First-principles data

BEEF-vdW predicts that Cl4F2Rb2Sn (C2/m) has an atomic volume of 28.8 Å^3/atom. LDA gives Ir5Re (Cmmm) an atomic volume of 13.9 Å^3/atom. SG4 gives CuGa2Zr (P4/mmm) (at 1.5 GPa) an atomic volume of 15.5 Å^3/atom. MACE-MPA-0 (machine-learned potential) predicts that FeMgPt2 (P4/mmm) has an atomic volume of 15.0 Å^3/atom. In experiments on TaPt3 (Pmmn), the volume is 15.39 Å³/atom (diffraction). EAM (force field) gives D022 TaPt3 (I4/mmm) an atomic volume of 16.0 Å^3/atom. HSEsol predicts that Y3AgZn2 (P4/mmm) has an atomic volume of 22.6 Å^3/atom. HSE06 gives BaLi2Ni3 (P6/mmm) an atomic volume of 15.7 Å^3/atom. PBEsol predicts that HfNbN (Cmmm) has an atomic volume of 14.2 Å^3/atom. optB86b-vdW predicts that Al2ZnGeO6 (R3) has an atomic volume of 9.3 Å^3/atom. HSEsol gives Cu2HgPbS4 (I-42m) (+2% biaxial strain in the (001) plane) an atomic volume of 21.7 Å^3/atom. MS1 predicts that Sn3Si7 (I-4m2) has an atomic volume of 24.0 Å^3/atom. PBEsol predicts that AuI4Rb5 (I4/mmm) (+0.5% biaxial strain in the (001) plane) has an atomic volume of 47.6 Å^3/atom. PBEsol predicts that C4Si3Ti (Amm2) has an atomic volume of 11.0 Å^3/atom. HSE06 predicts that CdHg5Te6 (P3m1) has an atomic volume of 35.3 Å^3/atom. HSE06 predicts that InNbRh2Ta (Cmcm) has an atomic volume of 16.8 Å^3/atom. rVV10 gives Au2Br5I3Tl2 (P1) (+3% biaxial strain in the (001) plane) an atomic volume of 36.7 Å^3/atom.